Computed values

Q: What does PBEsol+SOC give for a 2D sheet of GeSeTe (biaxially strained in plane by +0.5%)?
A: The electronic density of states near the Fermi level (within about 0.2 eV) is 0.594 states/eV per atom.

Task: estimate the DFT (LDA) result for monoclinic MnTe4Ti (#12) (at a pressure of 8 GPa).
Answer: electronic density of states near the Fermi level (within about 0.2 eV) 0.655 states/eV per atom, spin polarisation in the vicinity of the Fermi level -8.55 % and highest spin moment of any atom 2.582 μ_B

Task: estimate the DFT-PBEsol result for cubic NbTiZn4 (#216).
Answer: electronic density of states near the Fermi level (within about 0.2 eV) 1.109 states/eV per atom

Task: estimate the DFT (LDA) result for L12 Fe3Pt (#221) (biaxially strained by +1% in the (111) plane).
Answer: electronic density of states near the Fermi level (within about 0.2 eV) 1.335 states/eV per atom, average Fermi velocity 2.779 10⁵ m/s, spin polarisation in the vicinity of the Fermi level -32.93 % and highest spin moment of any atom 2.583 μ_B
Measurements on unstrained Fe3Pt (Pm-3m) find an ordered moment of 2.7 μB (for Fe).

Q: What does BEEF-vdW give for monoclinic Nb2PdS6 (#12) (biaxially strained by -1.2% in the (010) plane)?
A: The electronic density of states near the Fermi level (within about 0.2 eV) is 0.155 states/eV per atom.

Q: What does r2SCAN+rVV10 give for monoclinic Br4InOW (#12) (biaxially strained by -1.5% in the (100) plane)?
A: The electronic density of states near the Fermi level (within about 0.2 eV) is 0.796 states/eV per atom.

Task: estimate the OFR2 result for rhombohedral chromium diboride (#166) (biaxially strained by +1.2% in the (10-10) plane).
Answer: electronic density of states near the Fermi level (within about 0.2 eV) 0.407 states/eV per atom, E_strained − E_unstrained 4.740 meV per atom and average in-plane stress (σxx + σyy)/2 (tensile > 0) 8.178 GPa

Q: What does DFT (LDA) give for beta1-Cu3Al (Fm-3m) (+1.5% biaxial strain in the (110) plane)?
A: The electronic density of states near the Fermi level (within about 0.2 eV) is 0.268 states/eV per atom and the average Fermi velocity is 11.82 10⁵ m/s.

Task: estimate the MS-B86bl result for rock-salt cadmium(II) telluride (biaxially strained by +0.75% in the (110) plane).
Answer: electronic density of states near the Fermi level (within about 0.2 eV) 0.466 states/eV per atom, average Fermi velocity 5.518 10⁵ m/s, E_strained − E_unstrained 0.516 meV per atom and average in-plane stress (σxx + σyy)/2 (tensile > 0) 0.539 GPa

Q: What does DFT-HSE06 give for tetragonal Al5Sr2Zn3 (#115) (+3% (110) biaxial strain, out-of-plane dimension fixed) (remark: doubtful)?
A: The electronic density of states near the Fermi level (within about 0.2 eV) is 0.318 states/eV per atom.

Task: estimate the DFT-r2SCAN result for WRu3NiSi5 (P4mm).
Answer: electronic density of states near the Fermi level (within about 0.2 eV) 0.433 states/eV per atom

Task: estimate the DFT-PBEsol result for trigonal Co4In3Ni3 (#156).
Answer: electronic density of states near the Fermi level (within about 0.2 eV) 1.147 states/eV per atom, spin polarisation in the vicinity of the Fermi level -65.24 % and highest spin moment of any atom 1.825 μ_B

Task: estimate the DFT-PBEsol result for monoclinic MoNb4Ta2 (#12).
Answer: electronic density of states near the Fermi level (within about 0.2 eV) 1.130 states/eV per atom

Q: What does SOGGA give for tetragonal MgPt4Zn3 (#139)?
A: The electronic density of states near the Fermi level (within about 0.2 eV) is 0.225 states/eV per atom.

Task: estimate the optB88-vdW result for Ru4Cu3Al3 (Cm).
Answer: electronic density of states near the Fermi level (within about 0.2 eV) 0.888 states/eV per atom

Q: What does optB88-vdW give for rhombohedral Ga4Rh2Sc (#166)?
A: The electronic density of states near the Fermi level (within about 0.2 eV) is 0.521 states/eV per atom.

Q: What does DFT-PBEsol give for tetragonal MnV2 (#139)?
A: The electronic density of states near the Fermi level (within about 0.2 eV) is 0.479 states/eV per atom and the average Fermi velocity is 5.270 10⁵ m/s.

Task: estimate the DFT-PBEsol result for cubic PdRuSc2 (#225).
Answer: electronic density of states near the Fermi level (within about 0.2 eV) 0.371 states/eV per atom and average Fermi velocity 4.901 10⁵ m/s

Task: estimate the DFT-HSE06 result for tetragonal Co2InNi (#123).
Answer: electronic density of states near the Fermi level (within about 0.2 eV) 0.333 states/eV per atom, spin polarisation in the vicinity of the Fermi level -16.33 % and highest spin moment of any atom 2.239 μ_B

Q: What does DFT-r2SCAN give for orthorhombic Ir3La4Zn (#25)?
A: The electronic density of states near the Fermi level (within about 0.2 eV) is 0.640 states/eV per atom.

Task: estimate the DFT-HSE06 result for orthorhombic Ge2NiY (#63) (biaxially strained by +3% in the (010) plane).
Answer: electronic density of states near the Fermi level (within about 0.2 eV) 0.300 states/eV per atom

Task: estimate the AM05 result for tetragonal MoNb5 (#123) ([001], [110] shear strain component = +3.6%).
Answer: electronic density of states near the Fermi level (within about 0.2 eV) 1.191 states/eV per atom

Task: estimate the DFT-PBEsol result for V4Ta5 (I4/mmm) (on the lattice of V4W5).
Answer: electronic density of states near the Fermi level (within about 0.2 eV) 1.292 states/eV per atom

Q: What does DFT (LDA) give for tetragonal Co2WZn (#123) (-2.4% (001) biaxial strain, out-of-plane dimension fixed)?
A: The electronic density of states near the Fermi level (within about 0.2 eV) is 0.675 states/eV per atom, the average Fermi velocity is 4.192 10⁵ m/s, the E_strained − E_unstrained is 26.75 meV per atom and the average in-plane stress (σxx + σyy)/2 (tensile > 0) is -15.89 GPa.